Computed values

| compound | symmetry | case | observed | functional | result |
|---|---|---|---|---|---|
| ZrHf2CN2 | P3m1, No. 156 | - | - | r²SCAN+SOC | density of states within about 0.2 eV of the Fermi level 0.258 states/eV per atom |
| GaSrGeH | P3m1, No. 156 | +1.5% biaxial strain in the (0001) plane | - | PBEsol | volume 18.9 Å³ per atom |
| antifluorite Mg2Sn | Fm-3m | - | volume = 25.73 Å³/atom (diffraction) | PET-MAD-S 1.6 (machine-learned potential) | volume 25.6 Å³ per atom |
| zinc-blende GaP | F-43m | -2.25% biaxial strain in the (001) plane | GaP (F-43m): band gap = 2.24 eV (p-type) | PBE0@PBE | theoretical band gap 2.64 eV |
| AlGa2As3 | I-4m2, No. 119 | - | - | r²SCAN | hole mass (harmonic mean over directions) 0.169 m_e |
| Zn2STe | P3m1, No. 156 | - | - | LDA | hole mass (harmonic mean over directions) 0.250 m_e |
| rock-salt rubidium iodide | - | - | band gap = 6.3 eV (NaCl structure) | GW (G0W0@PBE) | theoretical band gap 6.15 eV |
| HfZrN2 | R-3m, No. 166 | - | - | PBEsol | volume 11.6 Å³ per atom |